DFT results

* WMoN4 in Pmm2: r²SCAN D_calc 9.797 g/cm³, ⟨d_NN⟩ 1.631 Å, mean Mo–neighbor distance (6 nearest neighbors) 2.095 Å, mean W–neighbor distance (6 nearest neighbors) 2.080 Å
* NiCo2Ge3 in C2/m: GGA-PBEsol D_calc 8.760 g/cm³, ⟨d_NN⟩ 2.381 Å, lattice parameter a 8.151 Å, unit-cell parameter b 3.754 Å, length of lattice vector c 5.107 Å, cell angle beta (conventional cell) 106.9 degrees
* hexagonal InGaO3 in P63/mmc: GGA-PBEsol D_calc 6.687 g/cm³, ⟨d_NN⟩ 1.991 Å, lattice parameter a 3.326 Å, length of lattice vector c 12.05 Å, ⟨d_NN⟩ (In site, 6-fold coordination) 2.190 Å; vs experimental value: a = 3.31, c = 12.039 Å (database record of J. Inorg. Nucl. Chem. 30)
* PbHgSTe in Cm: GGA-PBEsol D_calc 8.421 g/cm³, ⟨d_NN⟩ 2.702 Å, lattice parameter a 7.762 Å, unit-cell parameter b 4.212 Å, length of lattice vector c 14.22 Å, cell angle beta (conventional cell) 105.8 degrees